compound; symmetry; system; theory; remark; result; measured
NiAs-type TiS; -; at 3 GPa; r²SCAN; doubtful: the average over energy may be far from the value at the Fermi level itself, and can even change the other way; density of states within about 0.2 eV of the Fermi energy 0.601 states/eV per atom; -
Rb3ReH6; Fm-3m; on the lattice of Cs3ReH6; PBEsol+SOC; -; "density of states within about 0.2 eV of the Fermi energy 0.435 states/eV per atom; maximum atom-resolved spin moment 1.664 μB; maximum absolute site-resolved orbital moment m_orb 0.508 μB"; -
Cu2ZnZrSSe3; P1; -; mBJ; -; electron effective mass 0.71 m₀; -
CO2; P42/mnm; -; r2SCAN+rVV10; without LO-TO splitting; highest-frequency Γ mode without LO–TO splitting 2365 cm⁻¹; CO2 (alpha-CO2 (cubic), Pa-3): highest zone-centre phonon 2344 cm⁻¹ (film, 65 K, infrared transmission spectroscopy)
zinc blende ZnSe; F-43m; -; PBEsol; -; bulk elastic modulus 65 GPa; bulk modulus 62 GPa (zincblende, ultrasonic)
Sc2Ni2Zn; Immm; -; SOGGA; -; density of states within about 0.2 eV of the Fermi energy 0.633 states/eV per atom; -
Ti2Pt3S3Se7; P3m1; at 3 GPa; OFR2; -; density of states within about 0.4 eV of the Fermi energy 0.285 states/eV per atom; -
Ge7S2Se2Te3; R-3m; -; r²SCAN; doubtful: the gap is so narrow that the bands may be inverted; electron effective mass 0.14 m₀; -
K3VTe4; I-43m; -; evGW@r2SCAN; -; theoretical minimum direct energy gap 2.604 eV; -
Sc2TeS; P4/mmm; -; PBEsol; -; formation enthalpy -1.4 eV atom⁻¹; -
NbCr2MnO8; Cm; -; r²SCAN; -; "volumetric mass density 4.519 g/cc; nearest-neighbor distance averaged over all atoms 1.854 Å; lattice parameter a 12.20 Å; b-axis length 3.793 Å; unit cell dimension c 6.328 Å; lattice parameter β (conventional cell) 107.6 °"; -
Cs2RbMnO4; Imm2; magnetic configuration: parallel; HSE06; doubtful: the run may have ended in a false, metastable or unconverged electronic or spin state; theoretical band gap 3.7 eV; -
In7P3AsSb3; Imm2; -; PBEsol; -; "lattice parameter a 3.977 Å; b-axis length 5.704 Å; unit cell dimension c 29.23 Å; volumetric mass density 6.694 g/cc; nearest-neighbor distance averaged over all atoms 2.773 Å"; -
C4H10; P21/c; at 4 GPa; HISS; doubtful; electron effective mass 1.92 m₀; -
ZrCo5NiGe6; Cmm2; -2% biaxial strain in the (010) plane; PBEsol; -; theoretical band gap 0.0 eV; -
PF3; Ama2; (100)-plane biaxial strain: +0.75%; r2SCAN+D4; doubtful; hole effective mass (harmonic mean over directions) 5.277 m₀; -
Mo4ReS9Te; Cm; -2.4% biaxial strain in (001), no Poisson relaxation; HSE06+D3(BJ); -; magnetization M 0.1 μ_B/atom; -
monoclinic ZnWO4; -; -; r²SCAN; -; electron effective mass 1.42 m₀; -
ScZrRuIn; P4mm; -; r²SCAN; -; "lattice parameter a 3.249 Å; unit cell dimension c 7.409 Å; volumetric mass density 7.474 g/cc; nearest-neighbor distance averaged over all atoms 2.867 Å"; -
Mg2CuScS4; Pmm2; -; HSE06; -; theoretical band gap 1.8 eV; -
Na2SiSe3; Cmc21; -0.5% biaxial strain in the (001) plane; r²SCAN; -; theoretical band gap 2.7 eV; -
CaSnCl4; C2/m; (100)-plane biaxial strain: +3.6%; HSE06; -; theoretical minimum direct energy gap 3.901 eV; -
InHfZr2N4; P2/m; -; PBEsol; -; bulk elastic modulus 240 GPa; -
Ru3Co3Pt2Ni2; P4mm; -; MACE-MPA-0 (machine-learned potential); -; formation enthalpy 0.1 eV atom⁻¹; -
V3W5; Im-3m; under uniaxial strain of +2.4% in the [111] direction, other dimensions fixed; PBEsol; -; "density of states within about 0.2 eV of the Fermi energy 0.570 states/eV per atom; uniaxial stress (+ tensile, − compressive) 9.024 GPa"; -
Ca2Co3Au; R-3m; -; r2SCAN+rVV10; -; formation enthalpy -0.1 eV atom⁻¹; -
Nb3Cr8Zn; P3m1; -; PET-OMat-S (machine-learned potential); -; "Hill shear modulus 67.02 GPa; isotropic Young's modulus in the Voigt–Reuss–Hill (VRH) scheme 180.7 GPa; elastic stiffness constant C11 299.6 GPa; elastic stiffness constant C12 148.2 GPa; elastic stiffness constant C13 149.2 GPa; elastic stiffness constant C33 296.7 GPa"; -
NbHf2O6; P42/mnm; -; r²SCAN; -; "volumetric mass density 8.227 g/cc; nearest-neighbor distance averaged over all atoms 2.046 Å; lattice parameter a 4.809 Å; unit cell dimension c 9.528 Å; mean Hf-site bond distance (CN = 6) 2.079 Å"; -
TiNiSn; F-43m; lattice parameters set to ZrNiSn values; BLYP; -; magnetization M 0.0 μ_B/atom; -
Ag2MgI4; Cmmm; -; HSE06; -; theoretical band gap 1.8 eV; -
BaLi4As2; R-3m; -; r2SCAN+rVV10; -; theoretical minimum direct energy gap 1.574 eV; -
MoSSe; Pm; -; r2SCAN+rVV10; -; "volumetric mass density 5.830 g/cc; nearest-neighbor distance averaged over all atoms 2.455 Å; lattice parameter a 5.869 Å; b-axis length 3.244 Å; unit cell dimension c 12.39 Å; lattice parameter β (conventional cell) 92.36 °"; -